First-principles data

* 1T-niobium diselenide (P$\bar{3}$m1), at 4 GPa: LDA volume 19 Å³ per atom [experiment: NbSe2 (P-6m2) at ambient pressure: volume = 21.56 Å³/atom (diffraction)]
* Ti3IrRhIn3 (P-6): r2SCAN+SOC volume 18 Å³ per atom
* orthorhombic MnNb$_2$Ti (Immm): GGA-PBEsol volume 15 Å³ per atom
* Na2TlTaSe4 (I-42m): LDA volume 25 Å³ per atom